Calculated properties

GGA-PBEsol gives ZrTa₃C₄ in Pm3̄m a DOS near E_F (about ±0.4 eV) of 0.299 states/eV per atom, a Hill shear modulus of 225.6 GPa, a VRH-averaged elastic modulus E of 547.2 GPa, a largest normal-mode wavenumber at the simulation cell's Brillouin-zone center of 664.7 1/cm, a ν (Hill average) of 0.213 and a polycrystalline longitudinal elastic wave velocity v_l of 7.036 km s⁻¹.

PET-MAD-S 1.6 (machine-learned potential) predicts that SiRuGe in P4/nmm has a bulk modulus B of 140 GPa.

HSE06 hybrid DFT predicts that KAlGe in P4/nmm has a calculated band-gap energy of 0.00 eV.

GGA-PBE gives fluorite cadmium(II) fluoride in Fm3̄m a volume per atom of 13.8 Å^3/atom. In experiments on CdF2 (Fm-3m), the volume is 13.03 Å³/atom (diffraction).

DFT-LDA predicts that NbCo₂Al in P4/mmm (using the NbRu₂Al cell parameters) has a DOS near E_F (about ±0.2 eV) of 1.060 states/eV per atom, a mean magnitude of the group velocity on the Fermi surface of 2.031 10⁵ m/s, a near-E_F spin polarization of 11.93 % and a largest atomic spin magnetic moment of 0.731 Bohr magnetons. As measured, unstrained NbCo2Al (Fm-3m) has an ordered moment of 0.67 μB (for Co).

GGA-PBEsol predicts that TiRhCoAl in P4mm (remark: without LO-TO splitting) has a top zone-centre optical mode of 400 1/cm.

GGA-PBEsol gives Mg4Ag3AuSb4 in P-43m a volume per atom of 22.5 Å^3/atom.

GGA-PBEsol gives monoclinic ZrO2 in P21/c a Hill shear modulus of 90.58 GPa, a VRH-averaged elastic modulus E of 232.6 GPa, a ν (Hill average) of 0.284, a polycrystalline longitudinal elastic wave velocity v_l of 7.158 km s⁻¹ and a polycrystalline transverse sound velocity of 3.933 km s⁻¹. Measurements on it find a shear modulus of 97 GPa (monoclinic, polycrystal, extrapolated to zero porosity), a Young's modulus of 250 GPa (monoclinic) and a Poisson's ratio of 0.3 (monoclinic, ceramic). Measurements on ZrO2 (phase not stated) find a longitudinal speed of sound of 7020 m/s (ceramic, sample density 5.70 g/cm3) and a transverse speed of sound of 3660 m/s (ceramic, sample density 5.70 g/cm3).